[PBEsol] ordered Cd0.25Zn0.75O (Cm), -1% biaxial strain parallel to (100) (remark: doubtful: the gap is so narrow that the bands may be inverted): direction-averaged hole mass m_h (harmonic mean) = 0.191 m_e
[PBEsol] W2TeMoO12 (Pmmm): lattice parameter a = 3.797 angstrom, lattice parameter b = 7.588 angstrom, c-axis length = 7.593 angstrom, theoretical density = 5.944 g cm⁻³, average nearest-neighbor distance = 1.895 angstrom, minimum distance from Te to its nearest neighbors = 1.899 angstrom
[PBEsol] GeSi6C7 (R3m): direction-averaged hole mass m_h (harmonic mean) = 0.617 m_e
[r²SCAN] Sr2TiNbO6 (P4/mmm), same cell size and shape as Sr2ZrNbO6: average nearest-neighbor distance = 2.197 angstrom, mean Ti-site bond distance (CN = 6) = 2.049 angstrom
[PBEsol] In2GaPAs2 (Cm), -1% uniaxial strain along [001] (remark: doubtful: the gap is so narrow that the bands may be crossed or inverted): calculated band gap = 0.1 eV
[PBEsol] Bi2CuSn (Pm), on the lattice of In2CuSn: density of states N(E) averaged over approximately E_F ± 0.2 eV = 0.513 states/eV per atom
[RPBE] Cr3B4 (Immm): density of states N(E) averaged over approximately E_F ± 0.2 eV = 0.666 states/eV per atom
[HSE06] Cu2InAlO4 (C2/m), under uniaxial strain of +1.6% in the [010] direction: calculated minimum direct band gap = 2.743 eV
[HSE06@PBE] CsH2SbO4 (P21), -2.25% biaxial strain in the (001) plane, other dimensions held: calculated minimum direct band gap = 4.619 eV
[PET-OMAD-S (machine-learned potential)] TaW3 (Cmmm): arithmetic mean of the Voigt and Reuss shear moduli = 97.64 GPa, VRH Young's modulus = 260.6 GPa, ν_H = 0.334, longitudinal sound speed in the polycrystalline material = 4.561 km/s, isotropic aggregate V_S = 2.275 km/s, θ_D from the mean sound velocity = 300.9 K
[PBEsol] NaCuTe (P4/nmm): formation enthalpy = -0.5 eV/atom
[PBE] Ta6C2N (P312), -0.75% biaxial strain parallel to (0001): cell volume per atom = 14 Å³/atom
[PBEsol] K2As2SnS6 (P-3): cell volume per atom = 25 Å³/atom; vs measured: volume = 25.59 Å³/atom (293 K, diffraction)
[HSE06] B2PN (P-4m2), under biaxial strain of -2.4% in the (001) plane, other dimensions fixed: calculated minimum direct band gap = 1.341 eV
[PBEsol] AgTaO3 (R-3c): electron effective mass = 0.45 m_e
[PBE] Y3TlZnP4 (P-43m), +1.6% biaxial strain in the (001) plane, other dimensions held (remark: without LO-TO splitting): highest phonon wavenumber at q = 0 (without LO–TO splitting) = 289 cm-1
[PBE+D3(BJ)] Cu2CdSnO4 (P-3m1), at 20 GPa: total magnetic moment per atom = 0.1 μ_B/atom
[r²SCAN] PdPb2 (I4/mcm), +1.5% biaxial strain parallel to (001): density of states N(E) averaged over approximately E_F ± 0.2 eV = 0.495 states/eV per atom, strain energy E_s = 3.728 meV per atom, mean in-plane stress σ_∥ (positive = tensile) = 1.686 GPa
[PBE] HfV3Si8 (Amm2), -1.5% uniaxial strain along [001]: density of states N(E) averaged over approximately E_F ± 0.4 eV = 0.551 states/eV per atom
[r²SCAN] MgSiAs2O8 (Amm2), under uniaxial strain of +2% in the [010] direction: d_max from Si to its first coordination shell = 1.865 angstrom, mean ε_trans = -0.447 %
[MACE-MPA-0 (machine-learned potential)] LuNbO4 (Pmc21): lowest optical phonon frequency at Γ (imaginary shown as negative) = 77.98 cm-1
[PBEsol] Ge4S2SeTe, 2D sheet: direction-averaged hole mass m_h (harmonic mean) = 0.185 m_e
[rSCAN] ordered InTe0.5Se0.5, 2D sheet, -1% equibiaxial in-plane strain (remark: doubtful): ionization energy = 5.7 eV
[r²SCAN] InGa3O6 (Cm), -3% biaxial strain in the (010) plane, other dimensions held: electron effective mass = 0.25 m_e
[PBEsol] In2GaAlAs4 (Pmm2), -0.8% biaxial strain in the (100) plane (remark: doubtful: the gap is so narrow that the bands may be inverted): direction-averaged hole mass m_h (harmonic mean) = 0.058 m_e
[SCAN] CdAg2Ge (Fm-3m): density of states N(E) averaged over approximately E_F ± 0.2 eV = 0.313 states/eV per atom, avg. Fermi velocity v_F = 9.336 10⁵ m/s
[PBE] TaNb2AsO10 (P4mm) (remark: doubtful: it includes the strain energy of another functional's geometry): formation enthalpy = -2.1 eV/atom
[PBEsol] BiSb3Se3Te3, sheet, -1.2% biaxial strain in its plane: calculated minimum direct band gap = 0.941 eV
[PBEsol] ordered Sn0.25Ge0.75Se (C2/m): formation enthalpy = -0.3 eV/atom
[PBE] Li3BN2 (I41/amd): cell volume per atom = 10 Å³/atom; vs measured: Li3BN2 (P42/mnm): volume = 9.45 Å³/atom (diffraction)
[PBEsol] Ga4AlBP6 (Cm): cell volume per atom = 19 Å³/atom
[r²SCAN] WSSe, 2D sheet (remark: doubtful): EA = 4.0 eV